| crystal | symmetry | system | theory | result | lab value |
|---|---|---|---|---|---|
| La4InAl3N8 | P3121, No. 152 | - | HSE06 | computed Eg (with SOC) 3.49 eV; density ρ 5.89 g/cm^3; energy relative to competing phases 53 meV atom⁻¹ | - |
| CsYZnSe3 | Cmcm, No. 63 | - | HSE06 | computed band gap Eg 3.06 eV | optical gap 2.29 eV (orthorhombic, (001) face) |
| Tc3N | P63/mmc, No. 194 | - | r2SCAN | formation energy per atom -0.15 eV per atom | - |
| CdIn2GeN4 | Pmn21 | - | r2SCAN | density ρ 6.81 g/cm^3; energy relative to competing phases -3 meV atom⁻¹; cohesive energy (E_coh) 3.72 eV per atom | - |
| Si6AsH3 | Cmc21 | - | HSEsol | computed band gap Eg 1.53 eV | - |
| Ga7GeAs3S4 | R3m, No. 160 | - | r2SCAN+rVV10 | computed band gap Eg 0.58 eV | - |
| KBaHfTaO6 | F-43m | temperature: 300, grain: 20 | Boltzmann equation in r2SCAN | r2SCAN BTE lattice thermal conductivity at 300 K, averaged over x, y and z 9.48 W/(m·K); lowest principal lattice thermal conductivity at 300 K from the phonon Boltzmann equation with r2SCAN force constants 9.48 W/(m·K); highest-to-lowest directional ratio of lattice thermal conductivity κl at 300 K obtained by solving the BTE with r2SCAN force constants 1.00; mean ratio of phonon line width to phonon frequency at 300 K (DFT-BTE, r2SCAN) 1.34 %; fraction of the phonon thermal conductivity carried by interband tunneling at 300 K (r2SCAN BTE) 4.57 %; r2SCAN orientationally averaged lattice thermal conductivity κ_lat for 20 nm grains at 300 K 5.1 W/(m·K) | - |
| CuPtO2 | Pmmm, No. 47 | - | r2SCAN+U | bulk modulus B 183 GPa | - |
| Y4Ir7Ge6 | Im-3m, No. 229 | - | r2SCAN | formation energy per atom -0.94 eV per atom | - |
| NiSb2O4 | P42/mbc | - | r2SCAN+U | volume per atom 15.1 Å^3/atom | volume 14.79 Å³/atom (diffraction) |
| ScSnS3 | R-3, No. 148 | - | r2SCAN | rigidity modulus 26 GPa; modulus of elasticity 65 GPa | - |
| KLaP2Se6 | P21/c, No. 14 | - | r2SCAN+rVV10 | formation energy per atom -1.02 eV per atom | - |
| BaReOsB2 | I-4m2, No. 119 | - | r2SCAN, with independent particles | thin-film extinction coefficient (k) at λ = 248 nm 1.56; 248 nm refractive index (RI) of the film 2.48 | - |
| Te7S2 | C2 | (100) surface | r2SCAN+rVV10 | surface energy per unit area 0.21 J/m2 | - |
| Hf3NbN4 | Cmmm, No. 65 | - | r2SCAN | formation energy per atom -1.71 eV per atom | - |
| BaBe8As2P4 | Immm, No. 71 | - | r2SCAN+rVV10, from the elastic constants | polycrystalline longitudinal sound velocity 6.99 km/s; transverse elastic wave velocity vt of the polycrystalline material 4.34 km/s; Debye temperature θD calculated from elastic constants 573 K | - |
| Ba2Se3 | I41md, No. 109 | - | r2SCAN+rVV10 | computed band gap Eg 0.95 eV | - |
| BaNb3O6 | P-62m, No. 189 | - | r2SCAN | formation energy per atom -2.84 eV per atom | - |
| PbNb2O6 | C2/c, No. 15 | - | r2SCAN | density ρ 6.82 g/cm^3; energy relative to competing phases -15 meV atom⁻¹; cohesive energy (E_coh) 6.22 eV per atom | PbNb2O6 (phase not stated): density 6.6 g/cm³ (298 K) |
| NdTa7O19 | P1, No. 1 | temperature: 300 | r2SCAN | lattice thermal conductivity along the most conductive direction at 300 K (BTE, r2SCAN) 6.14 W/(m·K); average LTC at 300 K excluding isotope scattering, from r2SCAN Boltzmann transport calculations 3.34 W/(m·K); four-phonon contribution to the total scattering rate of heat-carrying phonons at 300 K (BTE, r2SCAN) 9.6 %; thermal-conductivity-weighted median phonon mean free path at 300 K from r2SCAN BTE calculations 10.5 nm; lattice thermal conductivity along the a axis at 300 K from the Boltzmann transport equation with r2SCAN 1.83 W/(m·K); lattice contribution to the thermal conductivity along b at 300 K (Boltzmann transport, r2SCAN meta-GGA) 6.14 W/(m·K) | - |
| Ag2GaBO4 | I-4 | - | strained cells' levels (r2SCAN, without spin-orbit coupling) | deformation potential constant for holes 3.1 eV | - |
| YNiZnSi2 | I-4m2 | - | PBEsol | bulk modulus B 129 GPa | - |
| Rb6MnInO6 | P2/m | - | r2SCAN+U | total magnetic moment per atom 0.00 μB per atom | - |
| CsHgAlTe3 | P21/c, No. 14 | - | HSE06 | computed direct band gap 2.75 eV | - |
| Sc9Re12Ru8N6 | P312, No. 149 | - | r2SCAN | density ρ 12.01 g/cm^3; energy relative to competing phases 137 meV atom⁻¹; cohesive energy (E_coh) 6.64 eV per atom; Fermi-level density of states 0.56 per eV per atom | - |
| La2BiTe3 | P-4m2 | - | r2SCAN+rVV10 | lowest intraband plasma frequency over all polarization directions 0.49 eV; largest principal plasma frequency 5.76 eV; a-axis plasma frequency 5.76 eV; b-axis plasma frequency 5.76 eV; Drude plasma frequency for E ∥ c 0.49 eV; rms Fermi velocity 12.91 10⁵ m/s | - |
| Ba3O | P63/mcm, No. 193 | - | r2SCAN+rVV10 | largest atom-resolved magnetic moment 0.06 Bohr magnetons; saturation magnetic polarisation Js 0.08 T; abs(P(EF)) 20 % | - |
| MoO2 | P63/mmc, No. 194 | - | r2SCAN+rVV10 | bulk modulus B 111 GPa | - |
| La2Ni2In | P4/mbm, No. 127 | - | r2SCAN, from the optical spectrum | plasma frequency of the conduction electrons 3.61 eV | - |
| BaTe2 | P63/mmc, No. 194 | - | HSE06+D3 | volume per atom 46.0 Å^3/atom | - |
| Cs2PtTe8Se8 | P-4b2, No. 117 | temperature: 300 | r2SCAN+rVV10 | lattice thermal conductivity along the most conductive direction at 300 K (BTE, r2SCAN) 0.29 W/(m·K); average LTC at 300 K excluding isotope scattering, from r2SCAN Boltzmann transport calculations 0.26 W/(m·K); four-phonon contribution to the total scattering rate of heat-carrying phonons at 300 K (BTE, r2SCAN) 14.0 %; thermal-conductivity-weighted median phonon mean free path at 300 K from r2SCAN BTE calculations 7.8 nm; lattice thermal conductivity along the a axis at 300 K from the Boltzmann transport equation with r2SCAN 0.29 W/(m·K); lattice contribution to the thermal conductivity along b at 300 K (Boltzmann transport, r2SCAN meta-GGA) 0.29 W/(m·K) | - |
| CaLa2ZnTi2O9 | P21/c, No. 14 | - | HSE06 | high-frequency dielectric constant 4.70; min ω_opt(Γ) 65 cm^-1; highest phonon frequency at Γ with the non-analytical term correction 759 cm^-1 | - |